DFT results

formula & symmetry & system & theory & remark & result & experiment \\
\hline
GeSiN$_2$O & Cc, monoclinic & - & DFT-LDA & - & lattice parameter a 9.096 Å; cell length b 5.616 Å; unit cell dimension c 4.964 Å; β (conventional cell) 90.72 ° & - \\
(0001)-oriented Mo$_3$InTe$_3$ surface & P6$_3$/m, hexagonal & slab thickness = 6.9 Å & GGA-PBE & - & surface formation energy 0.7 J m-2 & - \\
(110)-oriented rock salt scandium bismuthide surface & - & slab thickness = 8.4 Å & revPBE & - & work function φ 3.6 eV & - \\
α-PbO2-type SnO2 & Pbcn & - & rev-vdW-DF2 & - & average volume per atom 12 Å3/atom & SnO2 (P42/mnm): volume 11.92 Å³/atom (diffraction) \\
(010)-oriented InAl$_4$P$_3$As$_2$ surface & Cm, monoclinic & slab thickness = 8.0 Å & PBE+D4 & - & IP 5.6 eV & - \\
(100)-oriented MoFeP surface & Pnma, orthorhombic & slab thickness = 11.7 Å & GGA-PBEsol & doubtful & surface formation energy 3.4 J m-2 & - \\
(010)-oriented GaAl$_2$As$_2$P surface & Cm, monoclinic & slab thickness = 10.0 Å & PET-MAD-S 1.6+D3(BJ) (machine-learned potential) & - & surface formation energy 1.0 J m-2 & - \\
(010)-oriented In$_3$GaN$_4$ surface & Cm, monoclinic & slab thickness = 3.4 Å & SCAN & - & CBM depth below vacuum 4.2 eV & - \\